{"formula": "cubic La2ScGaO6", "sg": "Fm-3m", "xc": "SevenNet-l3i5 (machine-learned potential)", "bulk modulus [GPa]": 164}
{"formula": "MgCd2Cu2HgO6", "sg": "Cm", "xc": "SevenNet-l3i5 (machine-learned potential)", "formation energy [eV/atom]": -0.89}
{"formula": "DyRhIn5", "sg": "P4/mmm", "xc": "GGA-PBEsol", "density [g/cm³]": 8.956, "mean distance to the nearest neighbour [Å]": 2.861, "lattice constant a [Å]": 4.584, "lattice constant c [Å]": 7.408, "mean distance from the Dy site to its 12 nearest neighbours [Å]": 3.209, "experiment": "a = 4.591, c = 7.394 Å (single crystal, single-crystal X-ray diffraction)"}
{"formula": "Bi2Os2O7 pyrochlore", "case": "+0.75% biaxial strain in the (001) plane", "xc": "SevenNet-l3i5 (machine-learned potential)", "energy relative to the unstrained cell [meV/atom]": 1.036, "mean in-plane stress, positive in tension [GPa]": 1.710}
{"formula": "NaLiClBr", "sg": "R3m", "case": "-2.25% uniaxial strain along [0001]", "xc": "LDA (VWN)", "calculated smallest direct gap [eV]": 4.257}
{"formula": "tetragonal PbFe2ZrO6", "sg": "P4/mmm", "case": "at 6 GPa", "xc": "MACE-MPA-0 (machine-learned potential)", "volume [Å³/atom]": 11.4}
{"formula": "PdIn", "sg": "Pm-3m", "xc": "GGA-PBE", "density of states within about 0.2 eV of the Fermi level [states/eV per atom]": 0.383, "mean Fermi velocity [10⁵ m/s]": 9.518}
{"formula": "orthorhombic CoRh3", "sg": "Cmmm", "xc": "SevenNet-0 (machine-learned potential)", "remark": "doubtful: it relaxed to a cell whose proportions differ from the given one's by over 8%; without LO-TO splitting", "highest zone-center phonon [cm-1]": 250}
{"formula": "cubic ordered Ba0.875Ca0.125HfO3", "sg": "Pm-3m", "xc": "GGA-PBE", "formation energy [eV/atom]": -3.35}
{"formula": "trigonal Cu6TeSe5", "sg": "P3m1", "case": "-2% biaxial strain in the (0001) plane", "xc": "PET-MAD-S 1.6 (machine-learned potential)", "volume [Å³/atom]": 19.9}
{"formula": "orthorhombic ordered In0.75Ga0.25Te0.5Se0.5", "sg": "F222", "case": "+2% uniaxial strain along [001], other dimensions held", "xc": "r²SCAN", "energy relative to the unstrained cell [meV/atom]": 1.255, "uniaxial stress, positive in tension [GPa]": 0.711}
{"formula": "monoclinic ordered W0.25Mo0.75S1.5Se0.5", "sg": "Cm", "case": "at 4 GPa", "xc": "GGA-PBE", "calculated band gap [eV]": 0.61}